When Ru2SiO (P-6m2, #187) is calculated with LDA, the calculated electronic band gap is 0.00 eV.
When CdMnTe2 (Cm) is calculated with PBE, the calculated electronic band gap is 0.97 eV. In the lab, CdMnTe2 (alloy, F-43m) shows a band gap of 2.2 eV (293 K, optical absorption edge).